compound; symmetry; system; functional; remark; volume [Å³ per atom]; observed
ZrTiN2; P-3m1, No. 164; -; DFT-PBEsol; -; 11; -
HfTi2Ru3Al6; Imm2, No. 44; -; DFT-r2SCAN; -; 15; -
La2PdSi3; Pmm2, No. 25; -; DFT-r2SCAN; -; 22; -
Mg2Ag2Ga2SeS5; P1, No. 1; -; DFT-PBEsol; -; 22; -
Hf2TiSe6; R-3, No. 148; -; vdW-DF2; -; 27; -
Mg4HgSeTe4; I-4, No. 82; -; MACE-MPA-0 (machine-learned potential); -; 33; -
MgScTiCSn; Pmmm, No. 47; +2.25% uniaxial strain along [010]; DFT (LDA); -; 16; -
PbB2ZrS5O; P1, No. 1; -; DFT (LDA); -; 19; -
BePbS2; C2/m, No. 12; -; DFT-r2SCAN; doubtful: it relaxed to a cell whose proportions differ from the given one's by over 8%; 23; -
SnGeSi; P3m1, No. 156; -; DFT-PBEsol; -; 25; -
LiO; P-62m, No. 189; at 3 GPa; LAK; -; 8; LiO (P63/mmc) at ambient pressure: volume 8.47 Å³/atom (diffraction)
HfTaW2C4; Cmmm, No. 65; -; r²SCAN+SOC; -; 11; -
Ta5NbSi2; P-4m2; -; PET-MAD-S 1.6 (machine-learned potential); -; 17; -
Sn3Pb2SeTe4; C2/m, No. 12; -; GAM; -; 36; -
PbSnSSe; R3m; -0.8% uniaxial strain along [1-100]; r²SCAN+rVV10; -; 26; -
TaTiSi; Fmmm, No. 69; -; r²SCAN+SOC; -; 16; -
Nb2V2GeSi; P4mm, No. 99; -; DFT-r2SCAN; -; 15; -
MgZrIrIn; F-43m; +3% biaxial strain in the (001) plane; LAK; -; 19; -
BeCuGaTe3; Cm; -; r²SCAN+SOC; -; 26; -
Sn2HfS2Se4; P3m1, No. 156; -; r²SCAN+rVV10; -; 25; -
HfZrTiSe6; Cm, No. 8; -; rVV10; -; 25; -
NaLi2Zr3Rh3Sn3; Imm2, No. 44; at 3 GPa; r²SCAN+rVV10+SOC; -; 17; -
ScZn3GaSe6; R3m; -; MACE-MPA-0 (machine-learned potential); -; 25; -
Hf2N2Te; Immm, No. 71; -; DFT-HSE06; -; 19; -